InCoF6 [R-3] / r2SCAN meta-GGA / total magnetic moment per atom: 0.50 μB per atom
CuAgCoBr4 [I-4] / r2SCAN+rVV10 / total magnetic moment per atom: 0.43 μB per atom
Ti2VMoC4 [P2/m] / HSE06 hybrid DFT (remark: doubtful: it includes the strain energy of another functional's geometry) / heat of formation: -0.66 eV atom⁻¹
AgNiP [I4/mmm] / DFT-LDA / density of states within about 0.2 eV of the Fermi energy: 0.595 states/eV per atom
Zr3TiZn2N2 [Pm] / optPBE-vdW / mean atomic volume: 15.6 Å3/atom
Sc4AsS4 [I4/m] / optB86b-vdW / density of states within about 0.2 eV of the Fermi energy: 0.277 states/eV per atom
Rb2SeO2F4 [I4/mmm] / r2SCAN meta-GGA / ρ: 3.790 g/cm3 / average nearest-neighbour interatomic distance: 2.045 angstrom / cell length a: 5.947 angstrom / lattice parameter c: 8.869 angstrom / mean distance d_avg of the 6 nearest atoms from the Se site: 1.784 angstrom
NaKPdC2 [P3m1] / DFT-LDA / calculated E_g: 1.02 eV
AuCd [Pnma] / r2SCAN meta-GGA / mean atomic volume: 18.7 Å3/atom [lab value: AuCd (Pm-3m): volume = 18.30 Å³/atom (diffraction)]
ordered Sc0.625Al0.375N [P4mm] / PET-MAD-S 1.6 (machine-learned potential) / heat of formation: -1.84 eV atom⁻¹
Ga2SeTe2 [Imm2] / DFT (PBEsol) (remark: doubtful) / direction-averaged optical dielectric constant: 10.39 / long-wavelength refractive index n_∞ averaged over polarisation directions: 3.224
LiS8 [P-1] / rVV10 / heat of formation: -0.29 eV atom⁻¹
Ti3C2V [P63/mmc] / r2SCAN+SOC / heat of formation: -0.62 eV atom⁻¹
Zn2CdHgS3Se [Amm2], +2.25% (100) biaxial strain, out-of-plane dimension fixed / r2SCAN-L / strain-induced change in total energy: 9.475 meV per atom / mean in-plane stress σ_∥ (positive = tensile): 2.953 GPa
CaCuF6 [R-3] / r2SCAN meta-GGA / mean atomic volume: 12.9 Å3/atom
CsKNaAs [P-3m1] / MACE-MPA-0 (machine-learned potential) (remark: without LO-TO splitting) / highest Γ-point phonon frequency: 151 cm-1